First-principles data

According to GGA-PBEsol, a (110) surface slab of Ta3MnRu2 (≈9 Å thick, Mn → V substitution at the outermost Mn sites) has a magnetic moment of 0.06 μB/atom.

According to r2SCAN meta-GGA, a (100) slab of Mn2AlSi (#139) (7.5 Å thick film) has a magnetic moment of 1.50 μB/atom.

At the DFT-LDA level, a neutral Pt vacancy in MgPtAl (Pnma) (24-atom cell, from the pure elements) (remark: doubtful: it includes the strain energy of another functional's geometry) shows a formation energy of 3.04 eV.

According to DFT-LDA, a Si_As center (site 1 of 3) in In8N3As5 (#25) (site fraction 1/10) has a calculated gap between filled and empty levels of 0.000 eV.

According to HSE06 hybrid DFT, Ag substituting for Cu in LaNi4Cu (F-43m) (1 in 4) has a substitution energy of -0.02 eV.

At the optPBE-vdW level, a P_Ti center in ramsdellite TiO2 (#62) (site fraction 1/8) shows a net spin moment of the cell of 0.992 μB and a largest spin moment on one atom of 0.598 μB.

At the GGA-PBEsol level, Lu2Hf4C3N3 (#10) shows a calculated band gap of 0.00 eV.

According to r2SCAN meta-GGA, a (100) slab of MgLaGa2Al (#119) (8.6 Å thick film) has a surface energy of 1.14 J/m2.

At the r2SCAN meta-GGA level, Si substituting for Ga (site 2 of 3) in InGa2As3 (Pmm2) (1 in 8) shows a lattice constant a of 4.105 Å, a lattice constant b of 12.46 Å, a lattice constant c of 5.808 Å, a mean distance from the doped site to its 4 nearest neighbours of 2.417 Å and a change in volume per atom of 0.778 %.

At the OFR2 level, NbWSe2Te2 (#8) shows a density of states within about 0.4 eV of the Fermi level of 0.605 states/eV per atom.

According to vdW-DF3-opt2, a Ta_Nb center in NbSn5 (#51) (site fraction 1/4) has a density of states within about 0.4 eV of the Fermi level of 0.487 states/eV per atom.

At the r2SCAN meta-GGA level, KAu (#221) shows a lattice constant a of 3.929 Å, a density of 6.465 g/cm³, a mean distance to the nearest neighbour of 3.402 Å and a mean distance from K to its 8 nearest neighbours of 3.402 Å.

According to MS-PBEl, a (110) slab of Rb4GaI5 (#79) (15.9 Å thick film) (remark: doubtful: it includes the strain energy of another functional's geometry) has a surface energy of 0.10 J/m2.

According to GGA-PBEsol, the (110) surface of Hf5MnRh4 (P4/mmm) (4.5 Å film) has a density of states within about 0.2 eV of the Fermi level of 0.776 states/eV per atom, a spin polarisation near the Fermi level of -14.22 % and a largest spin moment on one atom of 2.368 μB.

According to OFR2, an As_Sb center (site 1 of 3) in ordered InP0.625Sb0.375 (#6) (site fraction 1/6) (remark: doubtful: it includes the strain energy of another functional's geometry) has a substitution energy of -0.51 eV.

In the lab, SnSe (orthorhombic (GeS-type, Pnma)) shows an ionisation energy of 4.92 eV ((100) face, XPS secondary cut-off). According to HSE06 hybrid DFT, a (110) slab of SnSe (#139) (12.1 Å thick film) has an ionization potential of 4.39 eV.

According to mTASK, a (10-10) slab of Nb2PdAl3 (#194) (13.5 Å thick film) has a density of states within about 0.2 eV of the Fermi level of 0.469 states/eV per atom.

According to HSEsol, a (001) surface slab of NbRhPt3 (approximately 8 Å in thickness, {110}-oriented in the parent tetragonal frame, tantalum in place of the outermost niobium) has a calculated band gap of 0.00 eV.

At the GGA-PBEsol level, Ba4Cu8Te3Se5 (Pm) shows an electron effective mass of 0.17 m_e.

At the GGA-PBEsol level, Ga4BAs4Sb (#160) shows a calculated gap between filled and empty levels of 0.000 eV.

At the r²SCAN+rVV10 level, a (110) slab of Zn2OS (#122) (5.2 Å thick film) shows a surface energy of 0.87 J/m2.

At the GGA-PBEsol level, a C_B center in Mg2BeRh5B2 (#127) (site fraction 1/8) shows a substitution energy of 1.70 eV.

According to HSE06 hybrid DFT, a (11-20) slab of Mg4IrPtIn2 (#187) (11.5 Å thick film) has a density of states within about 0.2 eV of the Fermi level of 0.472 states/eV per atom.

According to GGA-PBEsol, AgCuSb (#129) has a density of states within about 0.4 eV of the Fermi level of 0.303 states/eV per atom.